Computed values

Q: What does r2SCAN meta-GGA give for Ni₂Pt₅Si (Pbam)?
A: The volume is 13.9 Å^3/atom.

Q: What does r2SCAN+rVV10 give for C₁₈H₁₂Br₂O₂ (P2₁)?
A: The volume is 10.5 Å^3/atom.
Experimentally, it has a volume of 10.96 Å³/atom (120 K, diffraction).

Task: estimate the r2SCAN+U result for Nd₂Mo₂O₇ (I4₁/a).
Answer: volume 13.2 Å^3/atom

Task: estimate the r2SCAN+rVV10 result for K₂CaCd₂S₄ (C2/m).
Answer: volume 25.6 Å^3/atom

Task: estimate the r2SCAN+rVV10 result for C4H7O3N (Pc).
Answer: volume 8.9 Å^3/atom
Measurements on it find a volume of 9.25 Å³/atom (120 K, diffraction).

Task: estimate the r2SCAN meta-GGA result for ScZn₂Sn₂ (Cmcm).
Answer: volume 19.7 Å^3/atom

Task: estimate the r2SCAN+rVV10 result for C₂₀H₂₄N₂ (P-1).
Answer: volume 8.7 Å^3/atom
In the lab, C20H24N2 (P-1) shows a volume of 9.43 Å³/atom (293 K, diffraction).

Task: estimate the r2SCAN meta-GGA result for MgAg₂Bi (P4/mmm).
Answer: volume 21.3 Å^3/atom

Task: estimate the r2SCAN+rVV10 result for Sr₅C₄S (Cm).
Answer: volume 27.7 Å^3/atom

Q: What does r2SCAN meta-GGA give for Chevrel-phase YbMo₆S₈?
A: The volume is 18.4 Å^3/atom.
In the lab, it shows a volume of 18.36 Å³/atom (diffraction).

Q: What does r2SCAN+rVV10 give for Tl8SI3Cl3 (R-3m)?
A: The volume is 38.4 Å^3/atom.

Task: estimate the r2SCAN meta-GGA result for BaCe(PO₄)₂ (barium cerium(IV) phosphate) (C2).
Answer: volume 14.2 Å^3/atom

Q: What does r2SCAN meta-GGA give for MgScO(BO₃) (Pmc2₁)?
A: The volume is 10.2 Å^3/atom.

Q: What does r2SCAN meta-GGA give for YMg₂Au₂Zn₂ (R-3m)?
A: The volume is 19.6 Å^3/atom.

Task: estimate the r2SCAN+U result for Ba₄Nd₂Cu₂O₉ (P-4n2).
Answer: volume 16.3 Å^3/atom
In experiments on it, the volume is 16.60 Å³/atom (diffraction).

Q: What does r2SCAN+rVV10 give for C₁₂H₁₂BF₂N₃O (P-1)?
A: The volume is 9.0 Å^3/atom.